- Mn3Al (Fm-3m), (110) surface, 4.0 Å film: PBE (remark: not the ground state; doubtful) ⟨dNN⟩ 2.384 Å, height difference between the highest and lowest nuclei in the film 2.808 Å, shortest interatomic contact 2.329 Å
- B6La (Pm-3m), point defect Zr_La, 1 in 4: r2SCAN (remark: doubtful) energy of substitution 3.3 eV
- F12O8PbSnZr6 (F-43m): SevenNet-0 (machine-learned potential) GH 62.66 GPa, Young's modulus E in the Hill approximation 164.3 GPa, frequency of the highest optical mode at Γ in the computed cell 587.2 cm^-1, formation energy referenced to the Fm-3m phases of PbZr3O4F6 and SnZr3O4F6 -2.757 meV atom⁻¹, Poisson's ratio (Voigt–Reuss–Hill average) 0.311, longitudinal acoustic velocity (polycrystalline average) 6.157 km/s
- cubic CsF3Mn (Pm-3m), point defect Cu_Mn, 1 in 6: AM05 calculated largest energy gap near the Fermi level 1.699 eV, calculated energy separation between the highest filled and lowest empty states 0.000 eV
- AlAsGaN (P3m1), point defect Cd_Al, under -1% of biaxial strain in the (0001) plane (on the ordered crystal's own axes), 1 in 9: SevenNet-0 (machine-learned potential) energy of substitution 1.6 eV
- Li2AuNiO4 (I-4m2), (100) surface, 8.6 Å film: PBE electron work function 5.0 eV
- HfTiO4 (P2/c): PBE average distance between Ti and its 6 nearest neighbours 1.986 Å
- CuNi(11-20) surface (P-6m2), 4.9 Å film: PBEsol electron work function 4.6 eV
- monoclinic InSe, isolated sheet, 1 layer: LDA valence band maximum below the vacuum level 5.6 eV
- Si6TiWZr (P2), neutral point defect V_Zr, 36-atom cell, from the pure elements: PET-OMat-S (machine-learned potential) defect formation enthalpy ΔHf 3.5 eV
- AuSn2Sb2 (P-1): WC mean density of states in a window of roughly ±0.4 eV centred on EF 0.412 states/eV per atom
- Ag2CuSn(010) surface (P2_1/m), 4.6 Å film: PBEsol+D3(BJ) calculated band gap Eg 0.0 eV
- As2Sb2Se3Te3, neutral point defect V_Sb (next to 3 Se and 2 Te) in a sheet, 30-atom cell, from the pure elements: PET-OMat-S (machine-learned potential) defect formation enthalpy ΔHf 1.1 eV
- AgSiY(10-10) surface (P-62m), 6.0 Å film: PBEsol mean density of states in a window of roughly ±0.2 eV centred on EF 0.456 states/eV per atom
- Cd4MgO6Zn (C2): PBEsol V/N 15 A^3/atom
- Ac(110) surface (Fm-3m), 5.9 Å film: LDA (remark: doubtful: it includes the strain energy of another functional's geometry) surface energy per unit area 0.8 J/m²
- L10-ordered FePt, neutral point defect V_Pt, 32-atom cell: PBEsol (remark: not the ground state) average outward breathing displacement of the defect's nearest neighbours -0.051 Å, maximum change in position of a host atom 0.055 Å
- Al4Co3Ru (Im-3m): r2SCAN mean density of states in a window of roughly ±0.4 eV centred on EF 0.268 states/eV per atom, GH 141.9 GPa, Young's modulus E in the Hill approximation 345.5 GPa, formation energy referenced to the Pm-3m phases of AlRu and AlCo -17.92 meV atom⁻¹, Poisson's ratio (Voigt–Reuss–Hill average) 0.217, longitudinal acoustic velocity (polycrystalline average) 7.622 km/s
- Hf3S5Se2SnTe (Cm): PET-MAD-S 1.6 (machine-learned potential) GH 26.23 GPa, Young's modulus E in the Hill approximation 65.41 GPa, frequency of the highest optical mode at Γ in the computed cell 313.5 cm^-1, formation energy referenced to the Cm phases of Sn4S5Se2Te and Hf4S5Se2Te 23.11 meV atom⁻¹
- cubic Laves phase HfV2, point defect W_Hf, 12.5% W: r2SCAN a 7.248 Å, ⟨d⟩ from the doped site to its 16 NNs 2.979 Å, atomic volume change ΔΩ/Ω0 -1.763 %
- Al2As5Ga2In(010) surface (Imm2), 4.0 Å film: TPSS valence band maximum below the vacuum level 5.2 eV
- SiSn3 (P-4m2): PBE Debye temperature ΘD from the average sound velocity 238.8 K
- Al3As2Sb(11-20) surface (P3m1), 6.3 Å film: PBE calculated band gap Eg 0.2 eV
- AlP (C2/m): LDA calculated band gap Eg 0.6 eV [expt.: AlP (zinc blende, F-43m): band gap = 2.43 eV (298 K)]
- CrSi2 (I4/mmm), (110) surface, 6.5 Å film: r2SCAN (remark: doubtful) mean density of states in a window of roughly ±0.2 eV centred on EF 0.846 states/eV per atom
- O4TiZr(001) surface (P2/c), 5.2 Å film: PBE ⟨dNN⟩ 1.902 Å, height difference between the highest and lowest nuclei in the film 3.654 Å, shortest interatomic contact 1.777 Å
- Ag3Sn(100) surface (Pmmn), 9.5 Å film: r²SCAN+D3(BJ) (remark: doubtful: it includes the strain energy of another functional's geometry) surface energy per unit area 0.9 J/m²
- beta-N4Si3(0001) surface (P6_3/m), 5.8 Å film: PBE0@PBE calculated direct gap Eg,dir 4.415 eV [expt.: bulk N4Si3 (cubic spinel, Fd-3m): band gap = 4.8 eV (powder, soft X-ray absorption and emission spectroscopy)]
- 2H-S2W, neutral point defect V_S, 24-atom cell: HSE06@PBE calculated largest energy gap near the Fermi level 0.993 eV, calculated energy separation between the highest filled and lowest empty states 0.993 eV [expt.: undoped S2W (P63/mmc): band gap = 1.3 eV (approximate)]
- In3K(110) surface (Fm-3m), 10.7 Å film: PBE (remark: doubtful: it includes the strain energy of another functional's geometry) surface energy per unit area 0.0 J/m²
- CuY, (110) slab, about 7 Å thick, with Sc for the outermost Y: rSCAN electron work function 3.6 eV
- Si2CGe (I-42d), (110) surface, 5.3 Å film: rev-vdW-DF2 (remark: doubtful: it includes the strain energy of another functional's geometry) surface energy per unit area 1.5 J/m²